Calculated properties

Compound	Space group	System	Theory	Remark	Result	experiment
As1 In3 S2	Immm, #71	neutral v_S defect, 30 atoms per supercell	optPBE-vdW	-	electronic density of states near the Fermi level (within about 0.4 eV) 0.284 states/eV per atom	-
Y2PtZn3	Pmm2	In substituting for Zn (next to 2 Pt and 1 Zn), 1 in 24	r2SCAN meta-GGA	-	a 3.599 Å; lattice constant b 4.408 Å; length of lattice vector c 7.620 Å; avg. dopant–NN distance (3 neighbors) 2.673 Å; change in average atomic volume 0.831 %	-
Mg1 Rh1 Zr1	P4/nmm, #129	In_Mg defect, 1 out of 18	r2SCAN meta-GGA	-	a 3.266 Å; length of lattice vector c 10.23 Å; avg. dopant–NN distance (14 neighbors) 3.077 Å; change in average atomic volume -0.047 %	-
Al1 Cu4	-	thin film exposing the (110) face, approximately 12 Å thick, {210} in cubic notation, with platinum replacing the outermost copper	HISS	-	theoretical band gap 0.0 eV	-
Y3Al	Pm-3m	(111) surface, 8.2 Å film	HSE06 hybrid DFT	-	theoretical band gap 0.0 eV	-
In3 Ir2 Mg3 Rh1	P-62m, #189	-	SevenNet-0 (machine-learned potential)	without LO-TO splitting	top zone-centre optical mode 225 1/cm	-
Cr1 Hf1 N3 Ti1	P3m1, #156	-	HSE03	not the ground state	theoretical band gap 0.0 eV	-
Co1 Ge1 Ni1 Zn1	F-43m, #216	-	MACE-MPA-0 (machine-learned potential)	-	lowest optical phonon frequency at Γ (imaginary shown as negative) 152.0 1/cm	-
Pb6 S1 Se3 Te2	Pmm2, #25	Sn_Pb defect (site 2 of 6), 1 out of 12	DFT-LDA	-	theoretical energy separation between the highest filled and lowest empty states 0.192 eV	-
L12 Ni3Ge	Pm-3m, #221	Rh_Ge defect, 1 out of 8	HSE06 hybrid DFT	-	electronic density of states near the Fermi level (within about 0.4 eV) 0.579 states/eV per atom	-
InAl3As3Sb	Amm2	neutral In-on-Sb antisite, 32-atom cell, from the pure elements	r2SCAN meta-GGA	-	ΔE_f 2.5 eV	-
scandium oxychloride	Pmmn, #59	nanosheet, number of layers: 2	HISS	-	theoretical band gap 6.9 eV	-
MoSn5	I4/mcm	-	MVS	-	electronic density of states near the Fermi level (within about 0.4 eV) 0.150 states/eV per atom	-
Sb1 Te1	P-3m1, #164	Li_Sb defect (site 2 of 3), doped with 4.17% lithium	HSE06+D3(BJ)	-	theoretical energy separation between the highest filled and lowest empty states 0.000 eV	-
pyrite-type GeN2	-	Sn_Ge defect, 1 out of 8	PET-MAD-S 1.6 (machine-learned potential)	-	ΔE_sub 0.9 eV	-
Ag1 Cu3 Pd5 Y9	Cm, #8	short dopant–dopant distance	PET-OMAD-S (machine-learned potential)	doubtful: the cells may differ in a second way, such as a distortion that only some of them made, so their differences needn't come from the stated change	pair interaction energy (negative = attractive) -0.025 eV	-
La2 Pt1 Sn2	C2/m, #12	(010) surface plane, 7.0 Å thick film	r2SCAN meta-GGA	-	theoretical band gap 0.0 eV	-
In1 Sb2 Se1	P-1, #2	(010) surface plane, 13.9 Å thick film	DFT-LDA	-	EA 4.2 eV	-
Sb4Se3Te3	-	sheet	GGA-PBEsol	doubtful	E_vac − E_VBM 5.1 eV	-
Ga1 In1 Se2	P3m1, #156	neutral v_Se defect (site 2 of 4), 32 atoms per supercell	r2SCAN+D3(BJ)	-	avg. 1NN radial relaxation around the defect (+ outward, − inward) -0.251 Å; maximum atomic displacement in the host lattice 0.261 Å	-
Al2 La1 Y4	-	thin film exposing the (11-20) face, film thickness ~8 Å, plane indexed on the ordered lattice, In replacing the outermost Al atoms	r2SCAN meta-GGA	-	electronic density of states near the Fermi level (within about 0.2 eV) 1.137 states/eV per atom	-
Nb1 O5 V1	P21/m, #11	(010) surface plane, 3.7 Å thick film	r2SCAN+D3(BJ)	-	EA 4.8 eV	-
Ag1 As4 Ca2 Pd3	P-4m2, #115	neutral As_Ag defect, 40-atom cell, μ_i = μ_i(pure element)	HSE06 hybrid DFT	doubtful: it includes the strain energy of another functional's geometry	ΔE_f 0.8 eV	-
Ag1 Co1 H6 K2	P-3m1, #164	(11-20) surface plane, 8.4 Å thick film	r2SCAN+rVV10	-	E_vac − E_VBM 3.8 eV	-
Cl4 Cs2 O2 Os1	I4/mmm, #139	(100) surface plane, 7.2 Å thick film	HISS	-	E_vac − E_VBM 7.7 eV	-
Cd2 O1 Se1	I-42d, #122	(110) surface plane, 7.9 Å thick film	vdW-DF3-opt2	-	EA 5.0 eV	-
C1 N1 Ta2	P-6m2, #187	S_C defect, 1 out of 8	AM05	-	electronic density of states near the Fermi level (within about 0.4 eV) 0.445 states/eV per atom	-
VNi3	P63/mmc	(10-10) surface, 8.5 Å film	HISS	-	electronic density of states near the Fermi level (within about 0.2 eV) 0.333 states/eV per atom	-
Ni2 Sc1 Ti1	P4/mmm, #123	Pt_Ni defect, doped with 12.5% platinum	HISS	-	electronic density of states near the Fermi level (within about 0.4 eV) 0.490 states/eV per atom	-
Cs2ThI6	-	(111) film, about 14 Å thick (on the ordered crystal's own axes), with Br for the outermost I	r2SCAN meta-GGA	-	E_vac − E_VBM 6.0 eV	-
Ag1 As1 Ca1	P-62m, #189	-	revTPSS	-	cell volume per atom 21 Å3/atom	volume 21.32 Å³/atom (diffraction)
Pt1 Ta3	Pm-3n, #223	neutral O_i defect, 32 atoms per supercell	optPBE-vdW	-	electronic density of states near the Fermi level (within about 0.4 eV) 0.868 states/eV per atom	-